First-principles data

In experiments on SrZn2Sb2 (P-3m1), the band gap is 0.27 eV (polycrystal, thermal gap from the Seebeck maximum). At the hybrid DFT (HSE06) level, SrZn2Sb2 (P4/nmm) shows a calculated band gap of 0.0 eV.

At the phonons at Γ and the response to a field (r2SCAN) level, BiCs2O6V (Pnma) (temperature: 900, bands: hse06, carriers: electrons, doping: 19) shows a static dielectric constant used in AMSET of 8.6 and an effective polar optical phonon energy of 26 meV.

According to DFT (r2SCAN), the (110) surface of UCo (I213) (no spin) has a specific surface energy of 2.0 J/m².

At the r2SCAN+U level, the (120) surface plane of orthoferrite FeO3Sm (Pnma) shows a specific surface energy of 1.5 J/m².